Within r²SCAN+rVV10, CuHgBe2GaTe5 (C2) is found to have a formation energy of -0.32 eV per atom.
Within r²SCAN+rVV10, Ir4As3Se5 (R3) is found to have a density of 10.84 g/cm³, a cohesive energy of 4.96 eV/atom and a states at Fermi level of 0.193 per eV per atom.
TaNbC2 (I41/amd) was studied in DFT-r2SCAN, where its volume equals 11.2 Å³ per atom.
Ca4Ge2S3 (R-3m) was studied in r²SCAN+rVV10, where its formation energy equals -1.85 eV per atom.
LaBiS (P4/nmm) was studied in r²SCAN+rVV10, where its bulk modulus equals 69 GPa.
The (001) surface of Ho21Ga40Sb2 (P-1) was studied in DFT-r2SCAN, where its work function equals 4.11 eV.
Within DFT-r2SCAN, GeWO5 (P4/n) is found to have a shear modulus of 51 GPa and a Young's modulus of 118 GPa.
Interstitial H in Bi2In3O4F7 (P2/c) was studied in the study of a defect in DD-RSH-CAM (with r²SCAN+rVV10's lattice and size correction), where its interstitial hydrogen's donor level below the conduction-band bottom, by DD-RSH-CAM equals 0.62 eV, its defect's acceptor level by DD-RSH-CAM, above the valence-band top equals 4.60 eV, its defect's deepest level by DD-RSH-CAM, from the nearer band edge equals 0.62 eV and its formation energy of interstitial H⁺ at the valence-band top, from H2 gas, by DD-RSH-CAM equals -2.87 eV.
Zr3Te2 (I4/mmm) was studied in DFT (LDA), where its net magnetic moment equals 0.00 μB per atom.
K2ZnSi4(210) surface (P-4m2) was studied in DFT-r2SCAN, where its surface energy equals 0.25 J/m².
Within the study of doping limits (r²SCAN, against HSE06's band edges), SrPtO3 (Pnma) is found to have a p-type doping limit above the valence-band top of -1.33 eV and a n-type doping limit below the conduction-band bottom of 0.04 eV.
Within rev-vdW-DF2, with faces that a learned potential relaxed and DFT didn't, BaSrPt (R-3m) is found to have a formation energy of a 5 nm particle, from slabs that a learned potential relaxed and DFT didn't of -0.513 eV per atom.
V2W2O11 (Pbam) was studied in DFT-r2SCAN, where its share of the equilibrium shape on its main form of face equals 52 %, its flatness of the equilibrium shape equals 1.05 and its sphericity of the equilibrium shape equals 0.83.
Zr3Ta2Si3C (P63/mcm) was studied in DFT-r2SCAN, where its volume equals 15.9 Å³ per atom.
zincblende cobalt mononitride was studied in DFT-r2SCAN, where its density equals 6.31 g/cm³, its cohesive energy equals 4.65 eV/atom and its states at Fermi level equals 0.471 per eV per atom.
Within DFT-PBEsol, CsInF3 (Fm-3m) is found to have a formation energy of -2.49 eV per atom.
Within DFT-r2SCAN, PbBi7V8O32 (P1) is found to have a density of 6.72 g/cm³, an energy above competing phases of 20 meV/atom and a cohesive energy of 5.15 eV/atom.
Within DFT-r2SCAN, Y2Zr5O13 (P1) is found to have a net magnetic moment of 0.00 μB per atom.
Within DFT-r2SCAN, Ti16IrPt15Ge16 (I-43m) is found to have a bulk modulus of 169 GPa.
In experiments on Sn2OF2 (C2/m), the volume is 18.87 Å³/atom (diffraction). Within r²SCAN+rVV10, Sn2OF2 (C2/m) is found to have a volume of 18.0 Å³ per atom.
Within DFT-HSE06, K3In2AlTe6 (I4/mcm) is found to have a theoretical least direct gap of 2.12 eV and a theoretical band gap with spin-orbit coupling of 1.73 eV.
Within DFT-r2SCAN, PbTeI6 (P-31c) is found to have a shear modulus of 4 GPa and a Young's modulus of 10 GPa.
Within DFT-r2SCAN, Ba3(O2)4 (I4/mmm) (remark: the magnetic order is undecided) is found to have a largest atomic moment of 0.31 μB, a magnetisation of 0.00 T and a lead of parallel spins over the best other order of -1 meV per magnetic atom.
Within BEEF-vdW, CaLaPd6 (P4/mmm) is found to have a theoretical band gap of 0.00 eV.
Sr5CuIr4O18 (P1) was studied in DFT-HSE06, where its theoretical band gap equals 1.97 eV.
Within r²SCAN+rVV10, Mg30SnSe32 (Pm-3m) is found to have a formation energy of -1.40 eV per atom.
Within r²SCAN+rVV10, a (111) slab of iron trigallide (FeGa3) (P42/mnm) is found to have a semilocal electron affinity of 4.15 eV and a semilocal ionisation energy of 4.73 eV.
KPt4 (R-3m) was studied in DFT-r2SCAN (remark: with spin-orbit coupling), where its energy above competing phases equals 56 meV/atom.
Neutral V_Tl in TlGdW2O8 (I-4) (Tl-rich) was studied in DFT-r2SCAN, where its formation energy equals 1.67 eV.
Within r²SCAN+D4, PtGa3Te(0001) surface (R-3m) is found to have a surface energy of 0.13 J/m².
Within DFT-r2SCAN, Ti2TaAu2B4(0001) surface (P-3m1) (remark: on (0001), next to Au) is found to have a barrier to splitting gaseous H2O in r2SCAN of 1.43 eV, a barrier to splitting adsorbed H2O in r2SCAN of 1.70 eV and a transition-state energy for splitting H2O in r2SCAN of 1.43 eV.
The (210) surface of WNiB (Pnma) (no spin) was studied in DFT-r2SCAN, where its surface energy equals 2.98 J/m².